Simulation summary

- cuprous mercuric iodide (Cu2HgI4) [P-42m], indium substituting for mercury (In_Hg), sublattice concentration 1/4: HSE (remark: doubtful: the moment doesn't fit the electron count, so bands are partly filled on this k-mesh) calculated widest gap near the Fermi level 0.992 eV, calculated gap between filled and empty levels 0.000 eV, net spin moment of the cell 0.500 μB, largest spin moment on one atom 0.157 μB [experiment: Cu2HgI4 (I-42m): band gap = 1.96 eV (film, optical measurement)]
- GaInB3Sb5 [Cm]: r²SCAN density 5.993 g/cm³, mean distance to the nearest neighbour 2.372 Å, lattice constant a 21.24 Å, lattice constant b 3.963 Å, lattice constant c 5.634 Å, β of the conventional cell 105.3 °
- CuIrO4 [I4_1md], neutral oxygen monovacancy (V_O) (next to 1 Cu and 2 Ir), periodic cell with 24 atoms: HSE density of states within about 0.4 eV of the Fermi level 0.304 states/eV per atom
- Al2Fe5 (10-11) [R-3m], film 10.2 angstroms in thickness: r²SCAN density of states within about 0.2 eV of the Fermi level 0.621 states/eV per atom, spin polarisation near the Fermi level -44.89 %, largest spin moment on one atom 2.985 μB
- Cu3Pd2Y2 (100) [C2/m], film 13.3 angstroms in thickness: r²SCAN work function 3.33 eV
- Ba2CdP2 [Cmc21]: GAM (remark: doubtful: it includes the strain energy of another functional's geometry) formation energy -0.50 eV per atom
- NiCaPN (100) [P4/nmm], film 9.0 angstroms in thickness: r²SCAN+rVV10 surface energy 1.65 J/m²
- V4CrCo [P4/mmm]: PET-OMat-S (machine-learned potential) elastic constant C44 47.94 GPa, Poisson's ratio (Hill average) 0.371, longitudinal speed of sound in a polycrystal 6.171 km/s, transverse speed of sound in a polycrystal 2.794 km/s, elastic Debye temperature 403.7 K
- Th3P4-type La3S4, bromine substituting for sulfur (Br_S), sublattice concentration 1/16: GGA-PBEsol (remark: doubtful: the average over energy may be far from the value at the Fermi level itself, and can even change the other way) density of states within about 0.4 eV of the Fermi level 0.659 states/eV per atom
- LaOH [F-43m], (110) surface, 11.9 Å film: r²SCAN+rVV10 ionization potential 4.57 eV
- FeTiZr3Hf2Se2 [Cm]: PET-OMat-S (machine-learned potential) volume 18.7 Å³ per atom
- Bi2MnMgS4Cl2 [C2/m], neutral hydrogen interstitial defect (H_i), periodic cell with 30 atoms: GW (G0W0 from r²SCAN) (remark: not the ground state) calculated widest gap near the Fermi level 1.873 eV, calculated gap between filled and empty levels 1.873 eV
- Ge2Si5C5Sn2 [R3m], neutral copper interstitial defect (Cu_i), 42-atom host supercell, chemical potentials taken from the elemental phases: r²SCAN formation energy 1.92 eV
- FeLaSi2 (100) [Cmcm], film 10.3 angstroms in thickness: r²SCAN+rVV10 density of states within about 0.2 eV of the Fermi level 0.463 states/eV per atom, spin polarisation near the Fermi level -6.79 %, largest spin moment on one atom 2.630 μB
- HfCu2Rb2Te4 [C2/m], arsenic substituting for tellurium (As_Te) (3-fold site), dopant: As, 4.17%: SOGGA density of states within about 0.4 eV of the Fermi level 0.175 states/eV per atom
- Al2Sc3YN6 [Pm]: PET-MAD-S 1.6 (machine-learned potential) volume 11.6 Å³ per atom
- Ga2MoNb2 (101) [P4/mbm], film 10.9 angstroms in thickness: HSE density of states within about 0.2 eV of the Fermi level 0.418 states/eV per atom
- YInGeS4 [P21], neutral Y-on-In antisite, 28-atom cell, from the pure elements: GGA-PBEsol formation energy -2.39 eV
- Ir2Ba (001) [P4_332], film 8.4 angstroms in thickness: TASK work function 2.83 eV
- Lu2AuCu [Pmc21]: GGA-PBEsol density of states within about 0.4 eV of the Fermi level 0.699 states/eV per atom, shear modulus (Hill average) 29.32 GPa, Young's modulus (Hill average) 79.56 GPa, Poisson's ratio (Hill average) 0.357, longitudinal speed of sound in a polycrystal 3.275 km/s, transverse speed of sound in a polycrystal 1.546 km/s
- orthorhombic antiperovskite Sr3SiO (001), film 3.5 angstroms in thickness: AM05 electron affinity 1.00 eV
- AlNiCoRu [I-4m2], neutral boron interstitial defect (B_i), 32-atom host supercell, chemical potentials taken from the elemental phases: PET-OMat-S (machine-learned potential) formation energy -0.04 eV
- zinc metasilicate (ZnSiO3) [Ibam], manganese substituting for zinc (Mn_Zn), sublattice concentration 1/8: HSE calculated widest gap near the Fermi level 4.165 eV, calculated gap between filled and empty levels 4.165 eV, net spin moment of the cell 5 μB, largest spin moment on one atom 4.261 μB
- Sr2SnO4 [P42/ncm], Ru substituting for Sr, 1 in 8: EV93 net spin moment of the cell 4 μB, largest spin moment on one atom 3.112 μB
- HgCu2SiS2Se2 [C2]: GGA-PBEsol calculated gap between filled and empty levels 0.179 eV
- LaO2 [P-1], (010) surface, 12.7 Å film: HSE work function 4.18 eV
- NbCoP [Pnma], (010) surface, 5.4 Å film: r²SCAN surface energy 2.67 J/m²
- InPd6Fe [P4/mmm], ruthenium substituting for iron (Ru_Fe), sublattice concentration 1/4: r²SCAN+rVV10 density of states within about 0.4 eV of the Fermi level 0.646 states/eV per atom, spin polarisation near the Fermi level -18.68 %, net spin moment of the cell 17.11 μB, largest spin moment on one atom 3.618 μB
- FeMgRb2H6 (11-20) [P-3m1], film 9.0 angstroms in thickness: LAK electron affinity 1.87 eV
- AgLaSeTe [R-3m], nitrogen substituting for selenium (N_Se), sublattice concentration 1/8: r²SCAN calculated widest gap near the Fermi level 1.868 eV, calculated gap between filled and empty levels 0.000 eV
- UPt5 [F-43m]: HISS density of states within about 0.4 eV of the Fermi level 0.865 states/eV per atom, spin polarisation near the Fermi level 51.75 %, largest spin moment on one atom 2.223 μB
- Mg9Si5 [P6_3/m], gold substituting for magnesium (Au_Mg) (4-fold site), sublattice concentration 1/18: GGA-PBEsol density of states within about 0.4 eV of the Fermi level 0.222 states/eV per atom